First-principles data

According to r2SCAN+rVV10, Zr5SiSb3 in P63/mcm has a ρ_calc of 7.54 g/cc, a decomposition energy (negative if stable) of -27 meV per atom, a cohesive energy of 5.72 eV/atom and a DOS at EF of 0.41 per eV per atom.
According to r2SCAN+rVV10, RaTiO3 in R3m has a magnetization M of 0.0 μ_B/atom.
At the GW (G0W0@r2SCAN) level, Si2ON2 in Cmc21 (start: r²SCAN) shows a theoretical electronic band gap of 7.6 eV.
Experiment gives MgTa2O6 (P42/mnm) a band gap of 4.28 eV (absorption edge in optical transmission). At the PBE0 level, MgTa2O6 in P42/mnm shows a theoretical electronic band gap of 5.2 eV.
At the r2SCAN+U level, a neutral Ni vacancy in Rb2NiO2 in I4/mmm (Ni-rich) shows a ΔEf of 2.5 eV.
At the PBEsol level, Sc2ZrCo in Pnma shows a ΔHf of -0.2 eV/atom.
At the r2SCAN level, CdSO3 in P21/c shows a ΔHf of -1.4 eV/atom.
When SnS2 (α) is measured, the density is 4.5 g/cm³. According to vdW-DF-cx, 4H-SnS2 has a ρ_calc of 4.44 g/cc and a decomposition energy (negative if stable) of -48 meV per atom.
At the r2SCAN+rVV10 level, N6S5 in C2/c shows a ΔHf of 0.6 eV/atom.
At the r2SCAN level, CaPt4Si2 in Pnma shows a volume of 17 A^3/atom.
At the r2SCAN+rVV10 level, the (312) facet of Zn5TeSe4 in I-4 shows a surface formation energy of 0.5 J/m^2.
According to r2SCAN, Bi15PdSc16S48 in P1 has a ΔHf of -1.3 eV/atom.